First-principles data

At the DFT-LDA level, TlTeH [P$\bar{1}$] shows a formation energy per atom of -0.06 eV atom⁻¹. At the SevenNet-l3i5 (machine-learned potential) level, Lu4O4H3F [Pm] shows a mean atomic volume of 12.0 Å^3/atom. According to PET-OMAD-S (machine-learned potential), Li$_{2}$LaAlO$_{4}$ [I$\bar{4}$2m] (remark: without LO-TO splitting) has a highest-frequency Γ mode without LO–TO splitting of 672 cm⁻¹. At the r2SCAN+D3(BJ) level, CuAlCOCl$_{4}$ [P$\bar{1}$] (+1% [100] uniaxial strain) shows a lowest Γ-point phonon frequency excluding acoustic modes (imaginary reported as negative) of 30.24 cm⁻¹. At the r²SCAN level, BaBi2O4 [Cmcm] shows a formation energy per atom of -1.69 eV atom⁻¹. At the PET-OMat-S+D3(BJ) (machine-learned potential) level, Ga5P4As [Imm2] shows a bulk modulus B of 78 GPa. According to r²SCAN, Cd$_{4}$SnSe$_{3}$Te$_{2}$ [R3m] has a formation energy per atom of -0.50 eV atom⁻¹. According to r²SCAN, V$_{6}$RhSi [Pm$\bar{3}$] has a theoretical density of 6.928 g/cm^3, an average distance from each atom to its closest neighbor of 2.413 Å, a cell parameter a of 4.713 Å and a ⟨d⟩ from the Si site to its 12 NNs of 2.631 Å. According to GGA-PBEsol, MoPt [Pmma] (-2.4% (010) biaxial strain) has a mean atomic volume of 14.5 Å^3/atom. According to GGA-PBEsol, Cs$_{2}$MgH$_{4}$ [I4/mmm] has a mean atomic volume of 18.7 Å^3/atom. As measured, Cs2MgH4 (Pnma) has a volume of 23.59 Å³/atom (diffraction). At the GGA-PBEsol level, AuGa$_{2}$AlSb$_{4}$ [C2/m] shows an elastic Debye temperature θ$_{D}$ of 155.8 K. At the r2SCAN+D3(BJ)-ATM level, HgZn$_{3}$SeTe$_{3}$ [Pmm2] shows a mean atomic volume of 28.1 Å^3/atom. According to r²SCAN, CaNiZnAl$_{2}$ [I4mm] has a lowest Γ-point phonon frequency excluding acoustic modes (imaginary reported as negative) of 129.5 cm⁻¹. At the DSH level, TaNb$_{2}$S$_{6}$H$_{3}$ [Cm] shows a computed min. direct gap of 2.673 eV. At the r²SCAN level, Mg$_{2}$Zn$_{3}$S$_{2}$SeTe$_{2}$ [Cm] shows a theoretical density of 4.268 g/cm^3, an average distance from each atom to its closest neighbor of 2.446 Å, a cell parameter a of 13.77 Å, a lattice constant b of 4.139 Å, a lattice constant c of 10.08 Å and a conventional-cell β of 119.4 degrees. At the PBE0 level, pyrite-type SiO2 [Pa-3] (at 6 GPa) shows a computed E$_{gap}$ of 7.69 eV. When SiO2 (phase not stated) at ambient pressure is measured, the band gap is 9.0 eV (300 K).